We ran rev-vdW-DF2 on an ultrathin sheet of TaS2H (space group R3m) (N = 4 layers) and found that its computed E_g (direct) is 2.035 eV.
We ran DFT (r2SCAN) on the (110) surface of Cs3Au2Br (space group P4/mmm) (5.9 Å film) and found that its computed E_g (direct) is 2.711 eV.
We ran BEEF-vdW on Ga2AlBAs4 (space group R3m) (remark: doubtful: the gap is so narrow that the bands may be crossed or inverted) and found that its computed E_g (direct) is 0.114 eV.
When a (010)-oriented surface of Y2Cu2O5 (space group C2/m) (d_slab = 7.8 Å) is calculated with HISS, the computed E_g (direct) is 0.559 eV.
In experiments on bulk LiAlSe2 (Pna21), the band gap is 3.6 eV (powder, optical band gap). When a (010)-oriented surface of LiAlSe2 (lithium aluminum diselenide) (space group Pna2_1) (d_slab = 12.4 Å) is calculated with HSEsol, the computed E_g (direct) is 3.924 eV.
When an ultrathin sheet of YClBr2 (space group C2/m) (N = 5 layers) is calculated with DFT (LDA), the computed E_g (direct) is 3.689 eV.
We ran HISS on the (010) surface of MgZn4Se4Te (space group Cm) (8.2 Å film) and found that its computed E_g (direct) is 3.358 eV.
We ran HSEsol on Rb2PdI6 (space group Fm-3m) and found that its computed E_g (direct) is 0.527 eV.
We ran DFT (LDA) on an ultrathin sheet of Pt3TeS4Se (space group R3) (1L nanosheet) and found that its computed E_g (direct) is 1.516 eV.
When a (110)-oriented surface of MgAgP (space group F-43m) (d_slab = 6.4 Å) is calculated with DFT (r2SCAN), the computed E_g (direct) is 0.231 eV.
When a sheet of ZrF4 (space group Ccce) (3 layers) is calculated with EV93, the computed E_g (direct) is 5.796 eV.
When the (010) surface of Sr3Cd2P4 (space group C2/m) (8.6 Å film) is calculated with DFT-PBEsol, the computed E_g (direct) is 0.331 eV.
When an ultrathin sheet of Bi2O2BrI (space group P4mm) (1L nanosheet) is calculated with mTASK, the computed E_g (direct) is 3.309 eV.
We ran HSEsol on a (100)-oriented surface of Mg3Hf2TiN6 (space group C2/m) (d_slab = 19.8 Å) and found that its computed E_g (direct) is 1.873 eV.
When In3Ga2PAs4 (space group Cm) is calculated with hybrid DFT (HSE06), the computed E_g (direct) is 0.793 eV.
We ran hybrid DFT (HSE06) on SrCaCu2As2 (space group P-3m1) and found that its computed E_g (direct) is 1.036 eV.